Calculated properties

GFN1-xTB (tight binding) run on N1 Ti1 V1 in No. 65 finished: cell volume per atom = 10.5 Å³/atom
DFT (r2SCAN) run on Fe1 Ni1, slab model of the (110) surface, about 9 Å thick ({100} on the underlying cubic axes), with Ru for the outermost Fe finished: workfunction = 4.78 eV
DFT (PBEsol) run on In1 O3 Sb1, germanium incorporated on the indium sublattice (GeIn) in a sheet, 1 in 6 finished: substitution energy E_sub = 1.64 eV
DFT (PBEsol) run on Ag1 In4 Y5 in No. 123 finished: density of states within about 0.4 eV of the Fermi energy = 0.712 states/eV per atom
DFT (PBEsol) run on La2Mn2CGe2 in C2/m finished: lattice constant a = 11.10 Å, b-axis length = 4.076 Å, unit cell dimension c = 7.235 Å, D_calc = 7.178 g/cm³, ⟨d_NN⟩ = 2.220 Å, interaxial angle β in the conventional cell = 129.6 deg
PBEsol+DMFT run on Co1 Nb2 Rh1 in No. 123 finished: long-time d-shell moment in the paramagnet (maximum over sites) = 0.273 μ_B, largest instantaneous d-shell magnetic moment = 1.736 μ_B
vdW-DF3-opt1 run on (0001)-oriented D024 TiPt₃ surface in No. 194, 15.7 Å film (remark: doubtful: it includes the strain energy of another functional's geometry) finished: E_surf = 2.17 J/m^2
DFT (r2SCAN) run on (110)-oriented O2 W1 surface in No. 225, 5.2 Å film finished: ⟨d_NN⟩ = 2.053 Å, film thickness t from the outermost nuclear positions = 3.511 Å, minimum atomic pair distance r_min = 2.002 Å
HSE12s run on Mo3 Re1 S7 Te1 in No. 6, neutral sulfur vacancy (VS) (site 1 of 7), 24-atom cell finished: M_tot per cell = 0.000 μ_B, maximum site-projected spin moment = 0.951 μ_B
DFT (PBEsol) run on Sr4Ag in Fdd2, (010) surface, 3.8 Å film finished: workfunction = 2.58 eV
DFT (r2SCAN) run on Au2 Nb1 Zr5 in No. 115 finished: enthalpy of formation = -0.35 eV/atom
DFT (r2SCAN) run on Cu2 Rh1 Sc3 in No. 164 finished: density of states within about 0.4 eV of the Fermi energy = 0.637 states/eV per atom
r2SCAN+SOC run on NiAs-type SnCu finished: density of states within about 0.4 eV of the Fermi energy = 0.318 states/eV per atom
HSEsol run on Au3 V1 in No. 221 (remark: doubtful) finished: density of states within about 0.4 eV of the Fermi energy = 0.375 states/eV per atom
r2SCAN+D3(BJ) run on Ir1 Nb1 Sr1 in No. 129 finished: density of states within about 0.2 eV of the Fermi energy = 0.760 states/eV per atom
N12-SX run on Al1 Sb1 Te3 in No. 2 (remark: doubtful) finished: hole effective mass (harmonic mean over directions) = 0.553 m_e
DFT (PBEsol) run on (110)-oriented Cs1 Rb1 Te3 surface in No. 36, 13.7 Å film finished: E_surf = 0.18 J/m^2
HSEsol run on Au1 Mn1 O3 in No. 11, neutral oxygen vacancy (VO) (next to 1 Au and 2 Mn), 30-atom cell (remark: not the ground state) finished: theoretical widest DOS gap near the Fermi level E_F = 1.364 eV, theoretical HOMO-LUMO gap = 1.364 eV, M_tot per cell = 24 μ_B, maximum site-projected spin moment = 3.516 μ_B
optB88-vdW run on Ir1 Pt1 Si2 Y1 in No. 129 finished: theoretical band gap = 0.00 eV
DFT (PBEsol) run on Cs1 Cu2 Sc3 Te6 in No. 12, neutral scandium vacancy (VSc) (7-fold site), 36-atom cell finished: theoretical HOMO-LUMO gap = 0.000 eV
hybrid DFT (HSE06) run on M'-LuTaO₄, strontium incorporated on the lutetium sublattice (SrLu), 1 in 4 finished: theoretical widest DOS gap near the Fermi level E_F = 5.336 eV, theoretical HOMO-LUMO gap = 0.000 eV, M_tot per cell = 1 μ_B, maximum site-projected spin moment = 0.118 μ_B
hybrid DFT (HSE06) run on (112̄0)-oriented Ag1 F2 Ni1 surface in No. 166, 7.3 Å film finished: theoretical band gap = 0.00 eV
DFT (PBEsol) run on Ag3PS4 in Pmn21, Cr substituting for P, 1 in 4 finished: theoretical widest DOS gap near the Fermi level E_F = 0.369 eV, theoretical HOMO-LUMO gap = 0.000 eV; vs expt.: undoped Ag3PS4 (Pmn21): band gap 2.43 eV (powder, diffuse reflectance)
DFT (PBEsol) run on In3Ga2AlAs6 in P2, Mg substituting for In (site 2 of 2), 1 in 6 finished: theoretical widest DOS gap near the Fermi level E_F = 0.218 eV, theoretical HOMO-LUMO gap = 0.000 eV